Calculated properties

HgZnS2 [P-6m2] | PBEsol | average volume per atom: 22.4 Å³ per atom
NbNiSi (niobium nickel silicide) [F-43m, No. 216] | PBE | average volume per atom: 15.2 Å³ per atom
Ba2SnTiO6 (barium tin titanium oxide) [P4/mmm, No. 123] | PET-OMat-S (machine-learned potential) | average volume per atom: 13.9 Å³ per atom
MgCd4SSe4 [Imm2] | HSE06 | calculated Eg^dir: 1.931 eV
MgCd2Zn3O6 (magnesium cadmium zinc oxide) [Cm, No. 8], biaxially strained by +2.4% in the (100) plane | r2SCAN | conduction-band effective mass: 0.18 m_0
2H-tungsten ditelluride | PBE0 | calculated Eg^dir: 2.197 eV
HfOTe [P3m1, No. 156] | rev-vdW-DF2 | density of electronic states g(E) within roughly 0.2 eV on either side of the Fermi level: 0.313 states/eV per atom | ⟨vF⟩: 3.151 10⁵ m/s
Ru2Co2NiSi10 [R3m], +1.5% uniaxial strain along [0001] | PBE | a: 3.790 Å | lattice parameter c: 50.28 Å | volumetric mass density: 5.254 g/cc | average nearest-neighbour interatomic distance: 2.359 Å | distance from nickel to the closest atom in its first coordination shell: 2.341 Å | longest Ni bond length in the first coordination shell: 2.394 Å
KScTi2O6 (potassium scandium titanium oxide) [Pmm2, No. 25] | PBEsol | volumetric mass density: 3.726 g/cc | average nearest-neighbour interatomic distance: 1.947 Å | a: 3.417 Å | unit cell dimension b: 7.482 Å | lattice parameter c: 4.807 Å | mean distance between the scandium site and the 12 closest atoms: 2.595 Å
GeHfO8Ti2 [Imm2, No. 44] | PBE | direction-averaged hole mass mh (harmonic mean): 2.087 m_0
WSnSe4 [P-6m2], +1.2% biaxial strain in the (0001) plane | LDA | calculated band-gap energy: 0.00 eV
AgLiCl2 (silver lithium chloride) [R-3m, No. 166] | PET-MAD-S 1.6 (machine-learned potential) (remark: without LO-TO splitting) | highest-frequency Γ mode without LO–TO splitting: 276 cm⁻¹
ordered WSe1.5S0.5 [Pm, No. 6] | r²SCAN+D3(BJ) | volumetric mass density: 8.829 g/cc | average nearest-neighbour interatomic distance: 2.468 Å
ordered Ba0.5Ca0.5GaBi [P2/m, No. 10], uniaxial strain ε = +2.4% along [100] | PBE | calculated band-gap energy: 0.00 eV
rhombohedral copper scandium oxide | optB88-vdW | average volume per atom: 13.0 Å³ per atom; vs lab value: volume 12.75 Å³/atom (diffraction)
In4P2AsSb [Cm] | GFN1-xTB (tight binding) (remark: without LO-TO splitting) | highest-frequency Γ mode without LO–TO splitting: 328 cm⁻¹
MgCr2S4 [Fd-3m], at 5 GPa | PBE | average volume per atom: 17.9 Å³ per atom
C2MgMnO6 [R-3, No. 148] | r²SCAN+rVV10 | magnetization M: 0.50 Bohr magnetons per atom
TiSiO4 (titanium orthosilicate) [F-43m, No. 216] | PBEsol (remark: doubtful) | direction-averaged hole mass mh (harmonic mean): 1.634 m_0
B1 erbium arsenide | TPSS (remark: not the ground state) | magnetization M: 1.44 Bohr magnetons per atom
trigonal selenium [P3221, No. 154] | HSE06@PBE | calculated band-gap energy: 1.65 eV; vs lab value: band gap 1.74 eV (hexagonal, 300 K)
LiBiZr2O6 (lithium bismuth zirconium oxide) [R3, No. 146] | PBEsol | average volume per atom: 13.0 Å³ per atom
PtCu2 intermetallic [P-3m1, No. 164], biaxially strained by +1% in the (0001) plane | PBE | lowest zone-centre optic mode frequency (negative when imaginary): 78.98 cm⁻¹
Al2Ga2GeO8 [C2/m, No. 12], uniaxial strain ε = -1.2% along [001] | PBE | conduction-band effective mass: 0.32 m_0